DFT results

MgRhAu2 in I4/mmm was studied in r2SCAN meta-GGA, where its average volume per atom equals 16.3 Å^3/atom. Within r2SCAN meta-GGA, Hf2Ru5InB2 in P4/mbm is found to have an average volume per atom of 13.8 Å^3/atom. MgGaF₅ in Immm was studied in r2SCAN meta-GGA, where its average volume per atom equals 12.3 Å^3/atom. Experiment gives C6H9F6NdO9 (P-1) a volume of 11.08 Å³/atom (293 K, diffraction). C₆H₉F₆NdO₉ in P-1 was studied in r2SCAN+rVV10, where its average volume per atom equals 10.2 Å^3/atom. RbY₂AgTe₄ in Cmcm was studied in r2SCAN+rVV10, where its average volume per atom equals 32.9 Å^3/atom. Li4MnTiW2O12 in P1 was studied in r2SCAN+U, where its average volume per atom equals 9.7 Å^3/atom. Experimentally, C8H20ClCrNO3 (C2) has a volume of 9.23 Å³/atom (296 K, diffraction). Within r2SCAN+rVV10, C8H20ClCrNO3 in C2 is found to have an average volume per atom of 8.3 Å^3/atom. Fr₂TlCoF₆ in Immm was studied in r2SCAN+U, where its average volume per atom equals 19.8 Å^3/atom. Within r2SCAN+U+rVV10, CuTcBr₆ in C2/m is found to have an average volume per atom of 26.9 Å^3/atom. Within r2SCAN meta-GGA, ZrCuIn in P-62m is found to have an average volume per atom of 18.4 Å^3/atom. LaCoSn₂ in Cmcm was studied in r2SCAN meta-GGA, where its average volume per atom equals 23.4 Å^3/atom. RbK₂Cu₂F₇ in I4/mmm was studied in r2SCAN meta-GGA, where its average volume per atom equals 14.5 Å^3/atom. FrRbH₂Cl₄ in I422 was studied in r2SCAN+rVV10, where its average volume per atom equals 28.4 Å^3/atom. Within r2SCAN meta-GGA, NaPdTeO₆ in P-31c is found to have an average volume per atom of 12.9 Å^3/atom. NaMn₃O₈ in C2/m was studied in r2SCAN+U, where its average volume per atom equals 12.4 Å^3/atom. Within r2SCAN+rVV10, Y6Sb5Se in C2/m is found to have an average volume per atom of 28.6 Å^3/atom. Within r2SCAN+rVV10, MnSn₅Se₆ in C2/m is found to have an average volume per atom of 25.8 Å^3/atom. TaNb₁₄Ge in P4/mmm was studied in r2SCAN meta-GGA, where its average volume per atom equals 17.9 Å^3/atom. PdTe₂Se₂ in C2/m was studied in r2SCAN+rVV10, where its average volume per atom equals 27.2 Å^3/atom. Within r2SCAN+rVV10, K2HfBr2Cl4 in C2/m is found to have an average volume per atom of 28.8 Å^3/atom. Within r2SCAN+U+rVV10, MnIn2SnI6 in R3 is found to have an average volume per atom of 39.9 Å^3/atom. LaNiAu₂ in Cmcm was studied in r2SCAN meta-GGA, where its average volume per atom equals 19.7 Å^3/atom. Within r2SCAN+rVV10, NaSr₂InBr₆ in R3 is found to have an average volume per atom of 35.6 Å^3/atom. When Pb7Fe7F34 (C2/m) is measured, the volume is 14.24 Å³/atom (diffraction). Pb₇Fe₇F₃₄ in P-1 was studied in r2SCAN+U, where its average volume per atom equals 14.2 Å^3/atom.